{"compound": "Ta6CrMo5", "space_group": "Immm, no. 71", "system": "+1.5% biaxial strain parallel to (010)", "method": "DFT (PBEsol)", "volume [Å3/atom]": 16.3}
{"compound": "pentacene", "space_group": "P-1, no. 2", "system": "at 1 GPa", "method": "r2SCAN+D3(BJ)", "remark": "doubtful: the cell isn't fully relaxed", "volume [Å3/atom]": 8.5, "experiment": "C22H14 (P-1) at ambient pressure: volume = 9.68 Å³/atom (293 K, diffraction)"}
{"compound": "Pb3CdS4", "space_group": "I4/mmm, no. 139", "method": "DFT (PBEsol)", "volume [Å3/atom]": 24.3}
{"compound": "Sb2AsTe", "space_group": "C2/m, no. 12", "method": "DFT (PBEsol)", "volume [Å3/atom]": 27.1}
{"compound": "L12 PdCu3", "space_group": "Pm-3m, no. 221", "system": "-2% axial strain in the [001] direction", "method": "DFT (PBEsol)", "volume [Å3/atom]": 12.2, "experiment": "unstrained PdCu3 (Pm-3m): volume = 12.56 Å³/atom (diffraction)"}
{"compound": "AlGa", "space_group": "R-3m, no. 166", "method": "AM05", "volume [Å3/atom]": 16.6}
{"compound": "Sc2Pt8P", "space_group": "P4/mmm", "method": "OFR2", "volume [Å3/atom]": 15.5}
{"compound": "antimonyl bromide", "space_group": "P4/nmm, no. 129", "system": "+1.5% biaxial strain parallel to (001)", "method": "vdW-DF-cx", "remark": "doubtful: it relaxed to a cell whose proportions differ from the given one's by over 8%", "volume [Å3/atom]": 20.0}
{"compound": "WPt6Sn", "space_group": "P4/mmm, no. 123", "method": "SCAN+rVV10", "volume [Å3/atom]": 15.3}
{"compound": "Ca3Au2Mg2Sb4", "space_group": "P-3m1, no. 164", "method": "SG4", "volume [Å3/atom]": 26.1}
{"compound": "W2Mo2S2Te5Se", "space_group": "Cm, no. 8", "system": "+1.5% biaxial strain parallel to (001)", "method": "HSE06+D3", "volume [Å3/atom]": 23.5}
{"compound": "O3-sodium cobalt oxide", "space_group": "R-3m, no. 166", "system": "+1% axial strain in the [1-100] direction", "method": "WC", "volume [Å3/atom]": 9.4}
{"compound": "Rb2CuAuI6", "space_group": "I4/mmm", "method": "PET-OMAD-S (machine-learned potential)", "volume [Å3/atom]": 37.5}
{"compound": "Mo5RhPt2", "space_group": "P3m1", "method": "MACE-MPA-0 (machine-learned potential)", "volume [Å3/atom]": 15.5}
{"compound": "Pt6AlIn", "space_group": "I4/mmm", "method": "DFT (r2SCAN)", "volume [Å3/atom]": 15.5}
{"compound": "Zr4AuIn3", "space_group": "P4/mmm, no. 123", "method": "optPBE-vdW", "volume [Å3/atom]": 21.7}
{"compound": "TaMoV2GeSi", "space_group": "Pm", "method": "PET-OMat-S (machine-learned potential)", "volume [Å3/atom]": 14.7}
{"compound": "Sc4TiCd5", "space_group": "P4/mmm, no. 123", "system": "+0.5% biaxial strain parallel to (110)", "method": "DFT (r2SCAN)", "remark": "doubtful", "volume [Å3/atom]": 21.4}
{"compound": "C26H16O2", "space_group": "P2_1/c, no. 14", "system": "+2% biaxial strain parallel to (010)", "method": "r2SCAN+D3(BJ)", "volume [Å3/atom]": 9.8, "experiment": "unstrained C26H16O2 (P21/c): volume = 10.26 Å³/atom (296 K, diffraction)"}
{"compound": "MgCdSSe", "space_group": "R3m", "method": "DFT (r2SCAN)", "volume [Å3/atom]": 25.7}
{"compound": "TiW2Cu", "space_group": "P4mm, no. 99", "method": "DFT-LDA", "volume [Å3/atom]": 14.4}
{"compound": "C16H12O2S9", "space_group": "P-1, no. 2", "method": "rVV10", "volume [Å3/atom]": 12.5, "experiment": "volume = 12.78 Å³/atom (150 K, diffraction)"}
{"compound": "NbCo3", "space_group": "I4/mmm", "system": "at 4.5 GPa", "method": "MACE-MPA-0 (machine-learned potential)", "volume [Å3/atom]": 12.2}
{"compound": "TaPb2", "space_group": "Fddd, no. 70", "method": "PET-OMAD-S (machine-learned potential)", "volume [Å3/atom]": 23.5}
{"compound": "BaMnSb2", "space_group": "P4/nmm, no. 129", "method": "DFT (r2SCAN)", "volume [Å3/atom]": 31.0, "experiment": "BaMnSb2 (I4/mmm): volume = 31.22 Å³/atom (diffraction)"}
{"compound": "Pt3Ag7", "space_group": "C2/m, no. 12", "method": "DFT (r2SCAN)", "volume [Å3/atom]": 16.5}
{"compound": "BaSrZrTaO6", "space_group": "P4/nmm, no. 129", "method": "DFT (PBEsol)", "volume [Å3/atom]": 13.8}
{"compound": "BaPt4Ag", "space_group": "F-43m, no. 216", "method": "hybrid DFT (HSE06)", "volume [Å3/atom]": 19.2}
{"compound": "Cs3RbSe2", "space_group": "Fmmm, no. 69", "method": "DFT (r2SCAN)", "volume [Å3/atom]": 48.5}
{"compound": "L12 TiCo3", "space_group": "Pm-3m, no. 221", "method": "DFT (PBEsol)", "volume [Å3/atom]": 11.2, "experiment": "volume = 11.38 Å³/atom (diffraction)"}
{"compound": "Co3Pt2Fe3", "space_group": "R-3m, no. 166", "method": "EAM (force field)", "volume [Å3/atom]": 11.6}
{"compound": "Zr3TiS8", "space_group": "Cmmm", "method": "BEEF-vdW", "volume [Å3/atom]": 22.7}